Task: estimate the LDA (VWN) result for a (010)-oriented surface of h-TiAl₂ (6.1 Å thick).
Answer: DOS within ~0.2 eV of E_F 0.449 states/eV per atom

Q: What does PET-MAD-S 1.6 (machine-learned potential) give for a neutral Ca-site vacancy (V_Ca) in CaIn₂ in P6₃/mmc (36-atom supercell, In-rich conditions)?
A: The formation enthalpy is 0.17 eV.

Task: estimate the PBEsol result for Nb2Mo3 in C2/m.
Answer: bulk modulus B_0 242 GPa

Q: What does LDA give for a (101̄0)-oriented surface of Ti₃CN₂ in P3̄m1 (5.2 Å thick)?
A: The DOS within ~0.2 eV of E_F is 0.501 states/eV per atom.

Q: What does LAK give for neutral interstitial B (Bᵢ) in anti-Th3P4-type La₄Sb₃ (28-atom supercell, La-rich conditions) (remark: doubtful: it includes the strain energy of another functional's geometry)?
A: The formation enthalpy is 1.75 eV.

Task: estimate the PBE result for Zr substituting for Ta (Zr_Ta) (3-fold site) in Ta₂NbN₃ in P6̄ (25% Zr-doped).
Answer: lattice parameter a 5.265 Å, unit-cell edge length c 2.936 Å, mean dopant–neighbour distance over the 3 closest atoms 2.129 Å and change in average atomic volume 1.614 %

Task: estimate the MACE-MPA-0 (machine-learned potential) result for In₂ScGaO₆ in R3.
Answer: formation energy from the elements -2.25 eV atom⁻¹

Task: estimate the PBEsol result for Li substituting for Zn (Li_Zn) in ZnGeCSe in I2₁2₁2₁ (25% Li-doped) (remark: doubtful: the moment doesn't fit the electron count, so bands are partly filled on this k-mesh).
Answer: total spin moment m_s of the cell 0.878 μB and maximum atom-resolved spin moment 0.106 μB

Q: What does PET-MAD-S 1.6+D3(BJ) (machine-learned potential) give for potassium iodide (KI) in Pm3̄m?
A: The V/N is 37.9 Å³ per atom.
When KI (Fm-3m) is measured, the volume is 43.78 Å³/atom (diffraction).

Task: estimate the LDA result for a (100)-oriented surface of orthorhombic nickel monosilicide in Pnma (5.0 Å thick).
Answer: workfunction 5.08 eV
Experiment gives NiSi (Pnma) a work function of 4.84 eV (approximate value).

Task: estimate the PBEsol result for Zn substituting for Al in GaAlN2 in I-42d (1 in 8) (remark: doubtful).
Answer: total spin moment m_s of the cell 0.327 μB and maximum atom-resolved spin moment 0.031 μB

Q: What does LDA give for the (11-20) surface of SnGeSi4 in P3m1 (6.1 Å film, hydrogen-capped)?
A: The conduction band minimum below the vacuum level is 3.54 eV.